First-principles data

## CuGaSe₂ (Pmn2₁, No. 31), under biaxial strain of -1% in the (100) plane
DFT (LDA) results
a: 3.977 Å
b-axis length: 7.720 Å
c-axis length: 5.454 Å
mass per unit volume: 5.775 g/cm^3
average nearest-neighbour interatomic distance: 2.342 Å
shortest Ga–X distance (X in the first shell): 2.330 Å
lab value: unstrained CuGaSe2 (chalcopyrite, I-42d): density 5.56 g/cm³

## Mo6PtAl (P-4m2), +3% uniaxial strain along [100]
DFT-PBE results
electronic density of states near the Fermi level (within about 0.4 eV): 0.756 states/eV per atom

## Ti₄CoNi₃Si₄ (Pm, No. 6)
DFT (LDA) results
formation enthalpy: -0.9 eV/atom

## Cd2Zn3SeTe4 (Imm2), on the lattice of Hg2Zn3SeTe4
DFT (LDA) results
computed lowest direct bandgap: 0.719 eV

## 2H-MoTe₂
rev-vdW-DF2 results
volume: 25 Å³/atom
lab value: volume 24.96 Å³/atom (diffraction)

## Sn₂Ge₅Si₅ (P1, No. 1)
PET-OMAD-S (machine-learned potential) results
Hill-averaged shear modulus GH: 34.84 GPa
modulus of elasticity (Hill average): 89.04 GPa
Poisson's ratio νH in the Hill approximation: 0.278
hardness (Vickers, empirical estimate): 5.261 GPa
longitudinal sound velocity vl (polycrystalline): 5.067 km s⁻¹
polycrystalline shear wave velocity: 2.810 km s⁻¹

## ZrTaAl₂ (P4/mmm, No. 123)
PET-OMAD-S (machine-learned potential) results
frequency of the lowest Γ-point optical mode (negative values denote imaginary frequencies): 189.4 cm-1

## MgGeFe₄O₈ (F4̄3m, No. 216), FM state
DFT-HSE06 results
computed Eg: 0.0 eV

## HfPtTe₄ (P2/m, No. 10), external pressure of 4 GPa
rVV10 results
volume: 27 Å³/atom

## ZnSnPSb (Pmm2, No. 25)
MACE-MPA-0 (machine-learned potential) results
Hill-averaged shear modulus GH: 19.78 GPa
modulus of elasticity (Hill average): 52.94 GPa
Poisson's ratio νH in the Hill approximation: 0.338
longitudinal sound velocity vl (polycrystalline): 3.990 km s⁻¹
polycrystalline shear wave velocity: 1.972 km s⁻¹
Debye temperature from elastic constants: 218.4 K

## half-Heusler TiNiSn
PET-OMat-S+D3(BJ) (machine-learned potential) results
frequency of the lowest Γ-point optical mode (negative values denote imaginary frequencies): 230.2 cm-1

## Ti₃CrGaAl₁₁ (P4mm, No. 99)
DFT-PBE results
a: 3.882 Å
c-axis length: 16.50 Å